Lattice constant c: calculated and measured

### YbAl3B4O12 (R32)
| source | value | notes |
|---|---|---|
| r²SCAN | 7.171 Å | calculated |
| measured | 7.189 Å | single crystal, X-ray diffraction |
| measured | 7.189 Å | diffraction |
| measured | 7.213 Å | huntite |

### LaAuGe (P63mc)
| source | value | notes |
|---|---|---|
| GGA-PBEsol | 7.935 Å | calculated |
| r²SCAN | 8.216 Å | calculated |
| GGA-PBE | 8.105 Å | calculated |
| measured | 8.16 Å | - |
| measured | 8.161 Å | diffraction |

### TiS (R-3m)
| source | value | notes |
|---|---|---|
| GGA-PBEsol | 26.44 Å | calculated |
| GGA-PBE | 26.67 Å | calculated |
| measured | 26.4 Å | high-temperature form, NiAs superlattice |

### CeCo12B6 (R-3m)
| source | value | notes |
|---|---|---|
| GGA-PBEsol | 7.295 Å | calculated |
| measured | 7.433 Å | SrNi12B6 type, 298 K |
| measured | 7.426 Å | SrNi12B6 type, 298 K |

### LaF3 (P63/mmc)
| source | value | notes |
|---|---|---|
| GGA-PBEsol | 7.282 Å | calculated |
| HSE | 7.348 Å | calculated |
| measured | 7.354 Å | tysonite, hexagonal |

### V5P3N (P63/mcm)
| source | value | notes |
|---|---|---|
| r²SCAN | 5.066 Å | calculated |
| measured | 4.771 Å | filled Mn5Si3 type |

### scheelite SrWO4 (I41/a)
| source | value | notes |
|---|---|---|
| r²SCAN | 11.94 Å | calculated |
| GGA-PBE | 12.13 Å | calculated |
| GGA-PBEsol | 11.84 Å | calculated |
| optB86b-vdW | 11.95 Å | calculated |
| HSE06+D3 | 11.8 Å | calculated |
| rVV10 | 12.02 Å | calculated |
| PBE0 | 11.96 Å | calculated |
| DFT-LDA | 11.58 Å | calculated |
| measured | 11.92 Å | H0_4 type |
| measured | 11.91 Å | scheelite type |
| measured | 11.951 Å | scheelite |
| measured | 11.924 Å | tetragonal |

### NbRh (P4/mmm)
| source | value | notes |
|---|---|---|
| r²SCAN | 3.845 Å | calculated |
| GGA-PBEsol | 3.825 Å | calculated |
| GGA-PBE | 3.869 Å | calculated |
| measured | 3.809 Å | diffraction |